Simulation summary

Ca4MnFe3O10 (space group P21/c) was studied in r2SCAN+U, where its volume equals 12 Å³ per atom. Within r²SCAN, orthorhombic Sc4Pt2In5 (space group Pbam) is found to have a volume of 21 Å³ per atom. Within HSE, CdGeAsP (space group I212121) is found to have a volume of 24 Å³ per atom. rhombohedral Al2Mo3O12 (space group R-3c) was studied in r²SCAN, where its volume equals 16 Å³ per atom. Within r²SCAN, Zr3Cu4Si2 (space group P-62m) is found to have a volume of 15 Å³ per atom. In the lab, it shows a volume of 15.55 Å³/atom (diffraction). tetragonal Pd4Cu3Al2 (space group I4/mmm) was studied in GGA-PBEsol, where its volume equals 13 Å³ per atom. Within r2SCAN+rVV10, tetragonal Sc2Co (space group I4/mcm) is found to have a volume of 19 Å³ per atom. In experiments on Sc2Co (I4/mcm), the volume is 19.04 Å³/atom (diffraction). Within r2SCANh, rhombohedral ScPaSe4 (space group R-3m) is found to have a volume of 25 Å³ per atom. Within r²SCAN, Tm6Ni2Pb (space group Immm) is found to have a volume of 24 Å³ per atom. Within HSE, monoclinic NaP4N7 (space group C2/c) is found to have a volume of 11 Å³ per atom. Sc2Ni (space group Fd-3m) was studied in r²SCAN, where its volume equals 18 Å³ per atom. Sb4O5I2 (space group P21/c) was studied in r2SCAN+D4, where its volume equals 23 Å³ per atom. Within r²SCAN, BeSe (space group P63/mmc) is found to have a volume of 15 Å³ per atom. Within r²SCAN, hexagonal ScHf (space group P-6m2) is found to have a volume of 23 Å³ per atom. Within r2SCAN+rVV10, AgMg2InTe4 (space group I-42m) is found to have a volume of 33 Å³ per atom. ilmenite-type CaSnO3 was studied in HSE, where its volume equals 13 Å³ per atom. Experiment gives CaSnO3 (R-3) a volume of 13.29 Å³/atom (diffraction). rhombohedral ZnAlSbS (space group R3m) was studied in r2SCAN+rVV10, where its volume equals 24 Å³ per atom. Within r²SCAN, monoclinic HfZr5C5 (space group Cm) is found to have a volume of 14 Å³ per atom. Within r²SCAN, orthorhombic In3PTe3 (space group Pmn21) is found to have a volume of 34 Å³ per atom. CaCd4O5 (space group P-6m2) was studied in r²SCAN, where its volume equals 15 Å³ per atom. Within r2SCAN+U, triclinic Na5Fe3As2O10 (space group P1) is found to have a volume of 11 Å³ per atom. K2CdGeS4 (space group C2) was studied in r²SCAN, where its volume equals 28 Å³ per atom. Sc5Se6 (space group C2/m) was studied in r²SCAN, where its volume equals 22 Å³ per atom. cubic Ho3ScO6 (space group Ia-3) was studied in r²SCAN, where its volume equals 14 Å³ per atom. hexagonal ordered LaI1.5Cl1.5 (space group P-6) was studied in r²SCAN, where its volume equals 33 Å³ per atom. monoclinic CsCd2Cl5 (space group P21/m) (non-spin-polarized) was studied in r2SCAN+rVV10, where its volume equals 28 Å³ per atom. Within r²SCAN, cubic TlBa2RuO6 (space group Fm-3m) is found to have a volume of 15 Å³ per atom. Within r2SCAN+rVV10, monoclinic CdZn2Se3 (space group Cc) is found to have a volume of 24 Å³ per atom. Within r²SCAN, Pr3Pt8Ga3 (space group C2/m) is found to have a volume of 19 Å³ per atom. Within r²SCAN, monoclinic TbNiZn11 (space group C2/m) is found to have a volume of 15 Å³ per atom. Within r2SCAN+rVV10, hexagonal Ca3AsP2 (space group P-62m) is found to have a volume of 25 Å³ per atom. orthorhombic SrTeO4 (space group Pbcn) was studied in r²SCAN, where its volume equals 15 Å³ per atom. Experiment gives it a volume of 15.40 Å³/atom (295 K, diffraction).